Computed values

At the r2SCAN+D3(BJ) level, AuSe2Br6 in P-1, triclinic (external pressure of 4 GPa) shows a dilatation ΔV/V of -15.78 %. At the DFT-PBEsol level, K5AgO2Se in P4/mmm, tetragonal shows an electron effective mass of 0.54 m₀. At the DFT-PBEsol level, V2CoNiSi2 in P-4m2 shows a density of states within about 0.2 eV of the Fermi energy of 1.077 states/eV per atom and a maximum site-projected spin moment of 0.149 μ_B. According to DFT (r2SCAN), Ti2Nb5 intermetallic in C2/m, monoclinic has a volumetric mass density of 7.493 g/cc, a mean NN distance of 2.746 Å, a unit-cell edge length a of 10.14 Å, a b-axis lattice constant of 3.308 Å, a lattice constant c of 7.541 Å and a cell angle beta (conventional cell) of 101.0 °. According to MACE-MPA-0 (machine-learned potential), Sr2PbO4 (strontium lead oxide) in P21/c, monoclinic has a B_0 of 62 GPa. At the DFT-PBEsol level, MnFeCo3Ni3 intermetallic in Cmmm, orthorhombic shows a calculated energy gap of 0.00 eV. At the DFT-PBEsol level, UFe2Ge2 (uranium iron germanide) in I4/mmm, tetragonal (+1% uniaxial deformation along [001]) (remark: doubtful) shows a net spin moment of 0.17 μB/atom. At the rev-vdW-DF2 level, SnTe3 in P21/m (on the lattice of FeTe3) shows a mean NN distance of 2.923 Å and a mean distance d_avg of the 7 nearest atoms from the Sn site of 3.046 Å. According to HSE06+D3(BJ), C2H3CuClN in P21/m, monoclinic has a calculated energy gap of 4.06 eV. According to DFT (r2SCAN), In2NSb in R3m, rhombohedral has a unit-cell edge length a of 3.961 Å, a lattice constant c of 21.33 Å, a volumetric mass density of 6.282 g/cc, a mean NN distance of 2.351 Å, a shortest Sb–neighbor distance in the first coordination shell of 2.755 Å and a maximum first-shell Sb–neighbour separation r_max of 2.918 Å. According to SCAN+rVV10, Ca2NbO4 (calcium niobium oxide) in I4/mmm, tetragonal has a volume of 13.4 Å3/atom. At the DFT-PBEsol level, Sc6Al2O (scandium aluminum oxide) in Fm-3m, cubic shows a volume of 18.6 Å3/atom. At the DFT (r2SCAN) level, Ba2BO3Br in P321, trigonal (remark: doubtful: the cell is unstable against strain in DFT) shows a stiffness matrix element C11 of -54.80 GPa, a stiffness matrix element C12 of 130.3 GPa, a stiffness matrix element C13 of 10.64 GPa, a stiffness matrix element C33 of 27.65 GPa and a stiffness matrix element C44 of 3.97 GPa. At the DFT (r2SCAN) level, Ge2H2Cl4 in P21/c, monoclinic (remark: doubtful) shows an electron effective mass of 2.19 m₀. At the DFT-PBEsol level, Sr2FeNbO6 (strontium iron niobium oxide) in Fm-3m, cubic shows a volume of 12.3 Å3/atom. At the r2SCAN+D3(BJ) level, Sb8S9 in R-3m, rhombohedral shows a volume of 25.2 Å3/atom. At the DFT-PBEsol level, Y2ZnMnO6 (yttrium zinc manganese oxide) in C2/m, monoclinic (non-spin-polarized) shows a volume of 10.8 Å3/atom. At the LC-ωPBE level, Li2PbCrO4 (lithium lead chromium oxide) in I-42m, tetragonal shows a calculated energy gap of 7.19 eV. According to DFT-PBEsol, SrCaSe4 (strontium calcium selenide) in Cmmm, orthorhombic has a volume of 27.4 Å3/atom. According to DFT-PBEsol, LiTmNiSn in F-43m has a net spin moment of 0.42 μB/atom. According to DFT (r2SCAN), Sc3IrZn2 intermetallic in I4/mmm, tetragonal (biaxial ε_∥ = +2%, (001) plane) has a lattice strain perpendicular to the (001) planes of -1.865 %. According to r2SCAN+rVV10, TaMn2Ga in Fm-3m has a volume of 14.3 Å3/atom. According to DFT (LDA), In2CoNiSn2 intermetallic in R3m, rhombohedral (biaxial ε_∥ = +1.6%, (11-20) plane) has a calculated energy gap of 0.00 eV. When Rb2TeCl6 (Fm-3m) is measured, the optical gap is 2.38 eV (300 K, diffuse reflectance). At the vdW-DF2 level, vacancy-ordered double perovskite Rb2TeCl6 shows a calculated energy gap of 2.22 eV.